Calculated properties

[r2SCAN50] rhombohedral Sr2AuO2Cl [R-3m], on the lattice of Sr2AuO2Br: calculated smallest valence-to-conduction band gap at the same k-point = 6.931 eV
[HSE06] AlIn6GaN8 [P3m1], on the lattice of ScIn6GaN8: calculated band gap = 1.00 eV
[PBEsol] rhombohedral PtAgCu3 [R3m]: lowest optical phonon frequency at Γ (imaginary shown as negative) = 50.05 cm⁻¹
[SevenNet-0 (machine-learned potential)] scheelite-type lutetium vanadate, +1.2% biaxial strain in the (110) plane: total energy per atom referenced to zero strain = 2.063 meV per atom, average in-plane normal stress (+ tensile, − compressive) = 2.379 GPa
[r²SCAN] tetragonal Zr5Hg [P4/mmm] (remark: without LO-TO splitting): maximum zone-center phonon frequency (no LO-TO splitting) = 190 cm⁻¹
[PBEsol] orthorhombic Y4SbS3 [Cmmm]: formation energy from the elements = -1.87 eV/atom
[mBEEF] tetragonal PdPt7Si4 [I-42m]: formation energy from the elements = -0.82 eV/atom
[PBEsol] orthorhombic La2NiCu [Amm2]: bulk modulus = 51 GPa
[PBEsol] orthorhombic Sr2HfSe4 [Pbam]: polycrystalline transverse sound velocity = 2.099 km/s, ΘD (elastic) = 231.1 K
[r²SCAN] orthorhombic VSn3O8 [Immm]: density ρ = 6.427 g/cm³, mean nearest-neighbour (NN) spacing = 1.984 Å, a = 6.305 Å, b lattice parameter = 6.616 Å, c lattice constant = 6.629 Å, average distance d_avg from Sn to the 6 nearest atoms = 2.057 Å
[AK13] tetragonal AgNaCdSiS4 [I-4]: mean clamped-ion dielectric constant = 4.160, orientationally averaged refractive index in the long-wavelength limit = 2.040, refractive index difference ne − no = -0.036
[rVV10] trigonal VPtS3Te [P3m1] (remark: without LO-TO splitting): maximum zone-center phonon frequency (no LO-TO splitting) = 321 cm⁻¹
[MS2] cubic YCu4Al [F-43m] (remark: doubtful: it includes the strain energy of another functional's geometry): formation energy from the elements = -0.30 eV/atom
[HISS+SOC] orthorhombic CuZnSb [Cmcm], on the lattice of CuZnBi: N(E) within ~0.2 eV of EF = 0.248 states/eV per atom
[vdW-DF-cx] hexagonal Ni3Sn, +1.6% biaxial strain in the (10-10) plane: N(E) within ~0.2 eV of EF = 0.617 states/eV per atom
[HSE06+BSE] CdCl2-type anhydrous magnesium chloride, +1.8% shear strain between [1-100] and [11-20]: lowest direct exciton binding energy = 0.629 eV, energy of the lowest optically active exciton = 6.420 eV, refractive index n at 589 nm with electron-hole interaction = 1.827; vs observed: unstrained MgCl2 (R-3m): refractive index = 1.59 (298 K)
[G0W0+BSE] rhombohedral BaMg2As2O8 [R-3]: lowest direct exciton binding energy = 1.101 eV, refractive index n at 589 nm with electron-hole interaction = 1.703
[r²SCAN] tetragonal TaNi6Sn [P4/mmm]: formation energy from the elements = -0.24 eV/atom
[SevenNet-0+D3(BJ) (machine-learned potential)] monoclinic magnesium hafnate [C2/m]: V/N = 12.5 Å³ per atom
[SevenNet-0 (machine-learned potential)] rhombohedral MgSc2SiO6 [R3]: formation energy from the elements = -3.10 eV/atom
[vdW-DF2] tetragonal Ga3In2Bi5 [I-4m2]: calculated band gap = 0.00 eV
[PET-MAD-S 1.6 (machine-learned potential)] orthorhombic molybdenum diphosphide [Cmc2_1], +1% biaxial strain in the (100) plane: total energy per atom referenced to zero strain = 3.075 meV per atom, average in-plane normal stress (+ tensile, − compressive) = 3.179 GPa
[r²SCAN] orthorhombic La2AlGa [Amm2]: density ρ = 5.388 g/cm³, mean nearest-neighbour (NN) spacing = 2.950 Å, a = 4.284 Å, b lattice parameter = 4.644 Å, c lattice constant = 11.60 Å, ⟨dNN⟩ (Ga site, 2-fold coordination) = 2.624 Å
[r²SCAN] hexagonal SrPt3In2 [P6/mmm]: V/N = 20.9 Å³ per atom
[LDA] triclinic HgGaAlS3Se [P1], -1% biaxial strain in the (010) plane: V/N = 21.9 Å³ per atom
[HSE06] rhombohedral Ti2CoAl3 [R-3m], on the lattice of Ti2AgAl3: calculated band gap = 0.00 eV
[r2SCAN-L] orthorhombic Mo3B4 [Immm]: V/N = 9.7 Å³ per atom
[SevenNet-0 (machine-learned potential)] θ-aluminum(III) oxide, -1% uniaxial strain along [010]: V/N = 9.6 Å³ per atom; vs observed: unstrained Al2O3 (C2/m): volume = 9.37 Å³/atom (diffraction)
[HSE06] Ta4RhAu3 [I4/mmm]: isotropic aggregate VP = 4.502 km/s, polycrystalline transverse sound velocity = 2.375 km/s, ΘD (elastic) = 309.3 K
[rigid-ion Morse (force field)] orthorhombic Ba2CoO3 [Immm] (remark: doubtful: it relaxed to a cell whose proportions differ from the given one's by over 8%): V/N = 17.6 Å³ per atom
[r²SCAN] rhombohedral CuIn4Sb4S [R3m]: density ρ = 5.487 g/cm³, mean nearest-neighbour (NN) spacing = 2.679 Å, a = 4.487 Å, c lattice constant = 54.26 Å, ⟨dNN⟩ (Cu site, 4-fold coordination) = 2.599 Å
[HSE12s] InP [P63/mmc], at 2 GPa: N(E) within ~0.2 eV of EF = 0.240 states/eV per atom, average Fermi velocity = 6.678 10⁵ m/s